TaTe<sub>4</sub> (tantalum tetratelluride) (space group #124), -3.6% (001) biaxial strain
functional: PBEsol
average volume per atom: 26.8 Å^3/atom
experimental value: unstrained TaTe4 (P4cc): volume = 28.89 Å³/atom (diffraction)

Ge3Si (space group P3m1), +5.4% shear strain between [1-100] and [0001]
functional: PBEsol
remark: without LO-TO splitting
highest Γ-point phonon frequency: 396 cm⁻¹

SnCoCuPd (space group #216), external pressure of 5 GPa
functional: PBEsol
lattice parameter a: 6.045 angstrom
volumetric mass density: 10.45 g/cm³
avg. NN distance r<sub>NN</sub>: 2.618 angstrom
average distance from the Co site to its 8 nearest neighbors: 2.618 angstrom

zincblende Si<sub>0.5</sub>Ge<sub>0.5</sub>, -1% strain applied along the [111] axis
functional: optB86b-vdW
remark: doubtful: the k-points may have missed a band edge, or a crossing of bands
m<sub>e</sub>*: 0.28 m0

ordered MoSe<sub>1.75</sub>Te<sub>0.25</sub> (space group #8), -1% strain applied along the [001] axis
functional: r2SCAN+D3(BJ)
lattice parameter a: 27.04 angstrom
b lattice parameter: 3.338 angstrom
length of lattice vector c: 5.706 angstrom
volumetric mass density: 7.020 g/cm³
avg. NN distance r<sub>NN</sub>: 2.535 angstrom
smallest first-neighbour distance of tellurium: 2.694 angstrom

NaCl-type cuprous bromide
functional: r2SCAN+D3(BJ)
theoretical E<sub>g</sub> (direct): 1.790 eV
experimental value: CuBr (F-43m): band gap = 3.08 eV (direct)

tetragonal perovskite BTO
functional: PBE
remark: without LO-TO splitting
highest Γ-point phonon frequency: 574 cm⁻¹
experimental value: highest zone-centre phonon = 515 cm⁻¹ (single crystal, Raman)

ordered Cd<sub>0.2</sub>Hg<sub>0.8</sub>Te (space group #44)
functional: SevenNet-l3i5 (machine-learned potential)
lowest q = 0 optical phonon frequency ν<sub>opt</sub> (minus sign if imaginary): 19.00 cm⁻¹

CaPd2Ge2 (space group I4/mmm), on the lattice of CaCo2Ge2
functional: LDA
DOS near E<sub>F</sub> (about ±0.2 eV): 0.535 states/eV per atom

TiHfPb<sub>2</sub>O<sub>6</sub> (space group #160)
functional: r2SCAN
hole effective mass (harmonic mean over directions): 0.672 m0

Zn<sub>5</sub>S<sub>2</sub>SeTe<sub>2</sub> (space group #119)
functional: PET-OMAD-S (machine-learned potential)
lowest q = 0 optical phonon frequency ν<sub>opt</sub> (minus sign if imaginary): 45.74 cm⁻¹

NbSi3C4 (space group P3m1)
functional: PBE
volumetric mass density: 4.082 g/cm³
avg. NN distance r<sub>NN</sub>: 1.928 angstrom
lattice parameter a: 3.148 angstrom
length of lattice vector c: 10.67 angstrom
average distance from the Nb site to its 4 nearest neighbors: 2.079 angstrom

ordered WS<sub>1.5</sub>Se<sub>0.5</sub> (space group #164), +1.2% (0001) biaxial strain
functional: GFN1-xTB (tight binding)
total energy per atom referenced to zero strain: 3.531 meV atom⁻¹
average in-plane normal stress (+ tensile, − compressive): 2.634 GPa

WMoS4 (space group P-6m2), +0.5% biaxial strain in the (0001) plane
functional: PBE+D3(BJ)
average volume per atom: 17.5 Å^3/atom

TaHf<sub>2</sub>VO<sub>8</sub> (space group #35)
functional: SevenNet-0 (machine-learned potential)
remark: without LO-TO splitting
highest Γ-point phonon frequency: 746 cm⁻¹

Ni<sub>5</sub>CoFeMn (space group #25)
functional: PBE
DOS near E<sub>F</sub> (about ±0.2 eV): 0.745 states/eV per atom
spin polarisation of the electronic states near the Fermi level: -20.73 %
highest spin magnetic moment among all atomic sites: 3.066 μB

Ti<sub>3</sub>HfSi<sub>2</sub>Ge<sub>2</sub> (space group #6)
functional: PBE
ΔE<sub>f</sub>: -0.67 eV atom⁻¹

cubic SbNa3 (space group Fm-3m)
functional: HSE06@PBE
theoretical E<sub>g</sub> (direct): 1.080 eV
experimental value: SbNa3 (hexagonal, P63/mmc): band gap = 1.1 eV (n-type photocathode)

Hg<sub>3</sub>CuS<sub>4</sub> (space group #25), +2% (010) biaxial strain
functional: PBE
DOS near E<sub>F</sub> (about ±0.2 eV): 0.426 states/eV per atom

AlBN<sub>2</sub> (space group #156)
functional: PET-OMAD-S (machine-learned potential)
bulk modulus K: 248 GPa

rocksalt cesium chloride (space group #225), external pressure of 3 GPa
functional: PBE+D3(BJ)
average volume per atom: 36.5 Å^3/atom
experimental value: CsCl (Fm-3m) at ambient pressure: volume = 43.24 Å³/atom (diffraction)

ZnMnTe<sub>2</sub> (space group #166)
functional: PBEsol
ΔE<sub>f</sub>: -0.07 eV atom⁻¹

Ru<sub>2</sub>PS<sub>2</sub>Br (space group #4)
functional: LDA
remark: doubtful: the average over energy may be far from the value at the Fermi level itself, and can even change the other way
DOS near E<sub>F</sub> (about ±0.4 eV): 0.205 states/eV per atom

MoZrN<sub>2</sub> (space group #187), +1.5% (0001) biaxial strain
functional: r2SCAN+rVV10
DOS near E<sub>F</sub> (about ±0.2 eV): 0.222 states/eV per atom
⟨v<sub>F</sub>⟩: 2.271 10⁵ m/s

Ga<sub>9</sub>Ni<sub>3</sub>Si (space group #194)
functional: PBE
ΔE<sub>f</sub>: -0.13 eV atom⁻¹

Sc<sub>3</sub>C<sub>2</sub>F (space group #164), ordering with P-3m1 symmetry, 17% of pairs unlike
functional: LDA
remark: doubtful: it includes the strain energy of another functional's geometry
energy relative to the P-3m1 ordering with 33% unlike pairs: 311.1 meV atom⁻¹

Ge<sub>2</sub>SiC (space group #8), +3% strain applied along the [001] axis
functional: r2SCAN
DOS near E<sub>F</sub> (about ±0.2 eV): 0.077 states/eV per atom
total energy per atom referenced to zero strain: 9.709 meV atom⁻¹
uniaxial stress σ (positive in tension): 6.091 GPa

ordered In<sub>0.5</sub>Ga<sub>0.5</sub>Se (space group #160), -1.6% (0001) biaxial strain
functional: r2SCAN+D3(BJ)
theoretical E<sub>g</sub> (direct): 1.111 eV

Sn<sub>3</sub>AlV<sub>12</sub> (space group #47), external pressure of 20 GPa
functional: WC
DOS near E<sub>F</sub> (about ±0.4 eV): 1.179 states/eV per atom

HfSe<sub>2</sub> (hafnium diselenide) (space group #14), -1% (100) biaxial strain
functional: PBE
remark: without LO-TO splitting
highest Γ-point phonon frequency: 240 cm⁻¹

VTi<sub>3</sub>Si<sub>8</sub> (space group #21), -2% (001) biaxial strain
functional: CHGNet 0.3.0 (machine-learned potential)
total energy per atom referenced to zero strain: 8.393 meV atom⁻¹
average in-plane normal stress (+ tensile, − compressive): -5.112 GPa

Fe<sub>8</sub>CrW<sub>3</sub> (space group #156)
functional: r2SCAN
total magnetic moment per atom: 1.74 μB/atom